- rhombohedral BaTiO3 [R3m]: PET-OMat-S (machine-learned potential) average volume per atom 13.6 Å3/atom [measured: volume = 12.85 Å³/atom (diffraction)]
- MoW3S2Se6, sheet, +1% biaxial strain in its plane: GGA-PBEsol (remark: doubtful) ionization potential (IP) 5.51 eV
- tetragonal Mn3NNi [P-4m2], -1.2% biaxial strain in the (001) plane: GGA-PBEsol net magnetic moment μ 0.00 μB per atom
- C15 CaPd2 [Fd-3m]: GGA-PBE average volume per atom 19.5 Å3/atom
- kesterite Cu2S4SnZn, +2% biaxial strain in the (001) plane, other dimensions held: CHGNet 0.3.0 (machine-learned potential) E_strain 6.060 meV atom⁻¹, average in-plane stress (σ_xx + σ_yy)/2 (tensile > 0) 2.311 GPa
- cubic GaMo3 [Pm-3n], on the lattice of V3Ga: GGA-PBEsol density of states within about 0.2 eV of the Fermi energy 0.387 states/eV per atom
- CrMn2Sn [Fm-3m]: DFT-LDA (remark: doubtful) net magnetic moment μ 0.00 μB per atom
- rhombohedral GaInO3 [R3m]: GGA-PBEsol average volume per atom 11.6 Å3/atom [measured: GaInO3 (P63/mmc): volume = 11.42 Å³/atom (diffraction)]
- trigonal CoCu2Pt3 [P3m1], -4.5% biaxial strain in the (11-20) plane: PET-OMat-S (machine-learned potential) average volume per atom 13.3 Å3/atom
- L11 CoPt: GGA-PBE average volume per atom 13.6 Å3/atom [measured: CoPt (P4/mmm): volume = 13.34 Å³/atom (diffraction)]
- FeB-type NiY: GGA-PBE density of states within about 0.2 eV of the Fermi energy 0.751 states/eV per atom
- A15 IrTi3: GGA-PBE min. optical phonon freq. at Γ (imag. as negative) 99.50 cm⁻¹
- hexagonal BrK [P63/mmc]: PET-OMat-S (machine-learned potential) average volume per atom 46.5 Å3/atom [measured: BrK (Fm-3m): volume = 35.94 Å³/atom (diffraction)]
- tetragonal NbO6Sr2Ti [P4/mmm], at 4 GPa: GGA-PBEsol a 3.936 Å, lattice parameter c 7.860 Å, mass per unit volume 5.617 g/cm3, avg. NN distance r_NN 2.109 Å, shortest Ti nearest-neighbour distance 1.950 Å, longest Ti–neighbour distance in the first coordination sphere 1.968 Å
- monoclinic GeO8Si3 [C2]: rigid-ion Morse (force field) average volume per atom 14.5 Å3/atom
- monoclinic CoGd2Si2 [C2/m]: PBE+U largest single-site spin moment (m_max) 7.050 Bohr magnetons
- tetragonal AlLaO3 [I4/mcm], +2% uniaxial strain along [001]: PBE0@PBE calculated minimum direct band gap 5.853 eV [measured: unstrained AlLaO3 (perovskite, R-3c): band gap = 5.6 eV]
- AgIn4 [I4/mmm]: PET-OMat-S (machine-learned potential) (remark: doubtful: it relaxed to a cell whose proportions differ from the given one's by over 8%) min. optical phonon freq. at Γ (imag. as negative) 13.87 cm⁻¹
- La2SSe2 [P-6m2], -1.5% biaxial strain in the (10-10) plane, other dimensions held: HSE06@PBE calculated band gap 2.15 eV
- tetragonal CdS2Zn [P-4m2]: GGA-PBEsol orientationally averaged effective hole mass (harmonic average) 0.313 m_e
- hexagonal B2C2Cd3Sn3 [P-6m2]: PET-OMAD-S (machine-learned potential) compression modulus 87 GPa
- cubic Al2CaS4 [Fd-3m]: WC E_f -1.32 eV per atom
- SnSi3 [Fmm2]: GFN1-xTB (tight binding) average volume per atom 25.4 Å3/atom
- trigonal Br3IMg2 [P3m1], -1.5% uniaxial strain along [11-20]: GW (G₀W₀@PBE) calculated minimum direct band gap 4.651 eV
- orthorhombic Ga2In2Mn2O9 [Pbam]: PBE+U average volume per atom 12.1 Å3/atom
- Ga2PSb [R-3m], on the lattice of In2PSb: rev-vdW-DF2 density of states within about 0.2 eV of the Fermi energy 0.553 states/eV per atom, mean Fermi speed 7.645 10⁵ m/s
- Sn2PtS2Se4, sheet, +0.8% biaxial strain in its plane: GGA-PBE ionization potential (IP) 6.01 eV
- orthorhombic AlAs2Ga2P [Imm2], +1% biaxial strain in the (001) plane: PET-OMat-S (machine-learned potential) average volume per atom 22.9 Å3/atom
- SSn, 2D form, on the lattice of SnSe: GGA-PBE CBM depth below vacuum 3.39 eV
- tetragonal SSeZn2 [P-4m2]: GGA-PBEsol calculated minimum direct band gap 1.546 eV
- cubic SiSn [Fm-3m]: TPSS (remark: doubtful: it includes the strain energy of another functional's geometry) E_f 0.33 eV per atom
- RbCs3BrICl2 [P4/mmm]: DFT-LDA calculated minimum direct band gap 3.838 eV